## PbHfO3 (Ima2)
r²SCAN results
calculated direct band gap: 3.32 eV
expt.: PbHfO3 (perovskite, Pbam): band gap 3.4 eV (optical measurement)